Formula	Space group	System	Method	Remark	Volume [Å³ per atom]	experiment
trigonal Co2AlSi2	P-3m1	ε_biax = -3% in the (0001) plane	DFT-PBEsol	-	11.5	-
Hf2Zr2C3O	R-3m	at 15 GPa	MACE-MPA-0 (machine-learned potential)	-	12.0	-
orthorhombic Co3PtPdNi7	Fmmm	-	PET-OMat-S (machine-learned potential)	-	11.7	-
monoclinic W4GeC	P2/c	-	DFT-r2SCAN	-	15.6	-
chalcopyrite CuGaTe2	I-42d	-0.5% uniaxial strain along [110]	PET-OMat-S (machine-learned potential)	-	28.1	-
triclinic C18H12F4	P-1	-	rVV10	doubtful: the cell isn't fully relaxed	9.9	volume = 10.41 Å³/atom (183 K, diffraction)
trigonal NiCu10Al3	P3m1	at 16 GPa	DFT-PBEsol	-	11.0	-
tetragonal Pt5Ni4Co	P4/mmm	-	DFT-PBEsol	-	12.8	-
hexagonal LuAgPb	P63mc	-	PET-OMat-S (machine-learned potential)	-	24.4	-
Hf4IrZn3	Pmmm	-	DFT-r2SCAN	-	17.6	-
monoclinic Cu2GaAlSe4	C2	-	DFT-PBEsol	-	21.4	-
rhombohedral CaZn2Ga	R-3m	-	PET-OMAD-S (machine-learned potential)	-	20.0	-